| Crystal | Space group | Functional | Cell volume per atom [Å³ per atom] | measured |
|---|---|---|---|---|
| VPS3 | R-3 | r²SCAN+rVV10 | 19.2 | - |
| BaMn2P2 | I4/mmm | r2SCAN | 21.3 | volume = 21.29 Å³/atom (diffraction) |
| Ho3Al2 | P42/mnm | r2SCAN | 25.2 | - |
| CaLa3C6 | R3c | r2SCAN | 17.1 | - |
| Zn4BeTe5 | I-4 | r²SCAN+rVV10 | 26.9 | - |
| MnPdAu | I4mm | PBE | 16.0 | - |
| CsBF4 | P63mc | HSE06 | 20.2 | CsBF4 (Pnma): volume = 18.12 Å³/atom (diffraction) |
| LaMnCoGe2 | P4/nmm | r2SCAN | 18.5 | - |
| RaFe2Se4 | I4/m | r²SCAN+rVV10 | 25.9 | - |
| BaPbMgF6 | I4mm | r2SCAN | 14.3 | - |
| CsMg2Zn2P3 | P4/mmm | r2SCAN | 23.2 | - |
| CsAl(OH)4 | P4/n | PBE | 13.7 | - |
| CaO2H2 | P63mc | PBE | 10.4 | CaO2H2 (P-3m1): volume = 10.96 Å³/atom (diffraction) |
| Cs2CdI2Cl4 | P4/mmm | r²SCAN+rVV10 | 41.5 | - |
| Ni3CdB | Pm-3m | r2SCAN | 11.6 | - |
| GdNiSi | Pnma | r2SCAN | 17.2 | - |
| BaU2Te6 | Amm2 | PBE | 34.5 | - |
| GeTe | P63/mmc | r²SCAN+D4 | 26.5 | GeTe (Fm-3m): volume = 26.81 Å³/atom (diffraction) |
| Li2SiTeO6 | Pnn2 | r2SCAN | 9.3 | - |
| Ta2Si3Te | Cmcm | r²SCAN+rVV10 | 17.9 | - |
| Rb2SeF6 | Fm-3m | r2SCAN | 17.9 | - |
| Cs3RbPb4 | Cc | r2SCAN | 50.0 | - |
| breathing pyrochlore CuGaCr4S8 | - | r2SCAN | 17.6 | - |
| LiAgIn2Te4 | I-42m | HSEsol | 32.2 | - |
| BaSiOSe2 | P21 | PBE | 30.6 | - |
| PbGeTeO6 | P312 | HSE06 | 13.7 | - |
| ZnHfN2 | R-3m | HSE06 | 11.2 | - |
| Ti4H7 | P-43m | PBE | 7.7 | - |
| CuCrSe2 | R3m | r2SCAN | 18.6 | - |
| Y3C4S | I4/mmm | r2SCAN | 16.1 | - |
| Ag2MnSnSe4 | Pmn21 | PBE | 27.5 | - |
| NiFeO(AsO4) | P-1 | r²SCAN+U | 10.9 | - |